Calculated properties

formula; space group; system; theory; result; observed
YTaN2O; P21/c; -; MACE-MPA-0 (machine-learned potential); volume 13 Å³/atom; -
Zr2IrNi3Si4; P-4m2; +0.5% equibiaxial strain in (001); DFT-PBEsol; density of states within about 0.2 eV of the Fermi level 0.396 states/eV per atom; -
Pd2In3; P-3m1; +1.2% equibiaxial strain in (0001); DFT-PBEsol; "density of states within about 0.2 eV of the Fermi level 0.298 states/eV per atom; mean in-plane stress, positive in tension 2.158 GPa"; -
FeMg6Ge2; P-62m; -3% equibiaxial strain in (11-20); DFT (r2SCAN); magnetic moment 0.2 μB/atom; -
MgBeZn2Se4; I-42m; -; M05-2X; calculated band gap 5.6 eV; -
Al4SiC4; P63mc; P = 1.5 GPa; B1WC; calculated band gap 2.1 eV; Al4SiC4 (hexagonal, P63mc) at ambient pressure: band gap 2.4 eV (single crystal, UV-Vis-NIR transmittance)
modified spinel magnesium orthosilicate; -; P = 20 GPa; DFT-PBEsol; "onset of strong absorption (10 per μm) 6.948 eV; reflectance at 589 nm 7.581 %; refractive index at 589 nm 1.760; extinction coefficient at 589 nm 0.000; refractive index at 193 nm 2.018; extinction coefficient at 193 nm 0.087"; Mg2SiO4 (beta, Imma) at ambient pressure: refractive index 1.702 (mean index of birefringent phase)
xenon; P63/mmc; -; SCAN+rVV10; calculated smallest direct gap 6.805 eV; Xe (Fm-3m): band gap 9.33 eV (limit of the j=3/2 exciton series)